Computed values

Task: estimate the SevenNet-l3i5 (machine-learned potential) result for CrIr (Cmmm).
Answer: average volume per atom 13.3 Å³/atom

Task: estimate the PBEsol result for BaAg2SnTe2SSe (P1).
Answer: average volume per atom 29.1 Å³/atom

Q: What does r2SCAN give for AuCu4 (I4/m)?
A: The average volume per atom is 12.7 Å³/atom.

Task: estimate the PBEsol result for UPdGa (P-62m).
Answer: average volume per atom 18.5 Å³/atom

Task: estimate the r2SCAN result for Co2CuNi3 (P-3m1).
Answer: average volume per atom 10.7 Å³/atom

Q: What does PBEsol give for As2In6NPSb2 (Cm)?
A: The average volume per atom is 27.0 Å³/atom.

Task: estimate the r2SCAN result for H2Ra2S (I4/mmm).
Answer: average volume per atom 25.2 Å³/atom

Task: estimate the r2SCAN result for CuO (P42/mmc).
Answer: average volume per atom 10.7 Å³/atom
Experimentally, CuO (C2/c) has a volume of 10.13 Å³/atom (diffraction).

Task: estimate the r2SCAN result for Cr6Ge4Mo3V3 (P1).
Answer: average volume per atom 12.9 Å³/atom

Q: What does HSE06 give for SnGe4C2Si (I-4)?
A: The average volume per atom is 17.3 Å³/atom.

Q: What does r²SCAN+D3(BJ) give for Sr2Zr3O8 (C2/m)?
A: The average volume per atom is 15.2 Å³/atom.

Task: estimate the r2SCAN result for beta-Cu3Ti.
Answer: average volume per atom 12.6 Å³/atom